DFT results

- rock-salt RbI: PBE0 V/N 52 Å³ per atom; vs experimental value: volume = 49.47 Å³/atom (diffraction)
- pyrochlore Y2Ti2O7: DFT-PBEsol V/N 12 Å³ per atom; vs experimental value: volume = 11.70 Å³/atom (293 K, diffraction)
- cubic BaSnO3 (No. 221): PBE+D3 V/N 14 Å³ per atom; vs experimental value: volume = 13.87 Å³/atom (diffraction)
- tetragonal spinel Mn3O4: B3LYP V/N 12 Å³ per atom; vs experimental value: volume = 11.16 Å³/atom (diffraction)
- LuNiC2 (No. 38): AM05 V/N 11 Å³ per atom
- perovskite KCoF3 (No. 221): revTPSS V/N 14 Å³ per atom; vs experimental value: volume = 13.49 Å³/atom (diffraction)
- CeB4 (P4/mbm): vdW-DF-cx V/N 10 Å³ per atom; vs experimental value: volume = 10.62 Å³/atom (diffraction)
- Na2Ti6O13 (No. 12): rev-vdW-DF2 V/N 12 Å³ per atom; vs experimental value: volume = 12.20 Å³/atom (diffraction)
- Li3BO3 (No. 14): HSE06+D3 V/N 8 Å³ per atom; vs experimental value: volume = 8.74 Å³/atom (diffraction)
- half-Heusler TiCoSn: vdW-DF3-opt2 V/N 17 Å³ per atom; vs experimental value: volume = 17.97 Å³/atom (diffraction)
- rhombohedral perovskite LaAlO3: r2SCAN, at 300 K with vibrations V/N 11 Å³ per atom; vs experimental value: volume = 11.05 Å³/atom (diffraction)
- half-Heusler YNiSb: B3LYP V/N 22 Å³ per atom; vs experimental value: volume = 20.96 Å³/atom (diffraction)
- TaCl5 (No. 12): RPBE (remark: it relaxed far from the starting structure) V/N 42 Å³ per atom; vs experimental value: volume = 26.38 Å³/atom (193 K, diffraction)
- KYbW2O8 (C2/c): LAK V/N 13 Å³ per atom
- B1 NaBr: PET-MAD (a learned potential that was trained on r2SCAN), at its own relaxed structure and not DFT's V/N 26 Å³ per atom; vs experimental value: volume = 26.64 Å³/atom (diffraction)
- Ba2BiInS5 (No. 36): revTPSS V/N 27 Å³ per atom; vs experimental value: volume = 27.36 Å³/atom (293 K, diffraction)
- CrC6O6 (No. 62): RPBE (remark: it relaxed far from the starting structure) V/N 22 Å³ per atom; vs experimental value: volume = 15.90 Å³/atom (diffraction)
- monoclinic Ga2O3: RPBE V/N 11 Å³ per atom; vs experimental value: volume = 10.44 Å³/atom (273 K, diffraction)
- rock-salt BaTe: DFT-PBEsol V/N 42 Å³ per atom; vs experimental value: volume = 42.62 Å³/atom (diffraction)
- CuSO4·5H2O (P-1): r2SCANh V/N 8 Å³ per atom; vs experimental value: volume = 8.55 Å³/atom (295 K, diffraction)
- PtHg2 (No. 123): r2SCANh V/N 22 Å³ per atom; vs experimental value: volume = 21.33 Å³/atom (diffraction)
- SrHfO3 (Pnma): r2SCAN+D4 V/N 14 Å³ per atom
- Co2TiSi (No. 225): DFT (r2SCAN) V/N 12 Å³ per atom
- IrSn2 (No. 225): OFR2 V/N 21 Å³ per atom; vs experimental value: volume = 21.22 Å³/atom (diffraction)